Compound; Symmetry; Case; observed; Method; Remark; Cell volume per atom [Å3/atom]
K2Pb2Se3; C2/m, No. 12; -; -; PBEsol; -; 36.3
LiSr2AgO4; P4/mmm, No. 123; -; -; PBEsol; -; 13.6
Zr2GeC; R-3m, No. 166; -; -; PBEsol; -; 16.1
NaIn2GaI4; P2/m, No. 10; -1.5% uniaxial deformation along [001]; -; r2SCAN; -; 38.5
Re4S3Se5; P3m1, No. 156; -; -; r2SCAN+D3(BJ); doubtful: a missing or small moment may come from starting with too little spin, or none; 19.4
InGa2N2As; Imm2, No. 44; -1.5% (001) biaxial strain; -; HSE06; -; 15.8
Al4AsS3; I4/mmm, No. 139; +3.6% uniaxial deformation along [001]; -; CHGNet 0.3.0 (machine-learned potential); -; 19.0
Ni2TaPO7; Cm, No. 8; -; -; PBEsol; not the ground state; 11.7
Na2SnGeTe4; Fmm2, No. 42; -; -; PET-OMat-S (machine-learned potential); -; 38.6
ZnAl2Se4 (zinc aluminum selenide); I-42m, No. 121; -; ZnAl2Se4 (I-4): volume = 23.58 Å³/atom (diffraction); PBEsol; -; 23.4
hcp metallic silver; -; +2% (11-20) biaxial strain; unstrained Ag (P63/mmc): volume = 17.81 Å³/atom (diffraction); r2SCAN; -; 17.7
Zr2InN; P63/mmc; +1.5% biaxial strain in the (0001) plane; -; PET-OMat-S (machine-learned potential); -; 18.0
NbTiMo4; Cmmm, No. 65; -; -; SevenNet-l3i5 (machine-learned potential); -; 16.3
HgSe (mercury(II) selenide); P4_2/mnm, No. 136; -; HgSe (F-43m): volume = 28.15 Å³/atom (diffraction); PBEsol; -; 30.4
NbZr2C; Cmcm; +1% biaxial strain in the (010) plane; -; r2SCAN; -; 17.0
GaAl5P5As; Cm; -; -; PBEsol; -; 20.8